DFT results

crystal, symmetry, case, theory, calculated band gap [eV], measured
SnZrS3, #62, -, HSE06, 1.7, "band gap 1.16 eV (powder, optical measurement)"
PdGeS3, #36, "freestanding sheet, 1 layer", HSE12, 2.3, -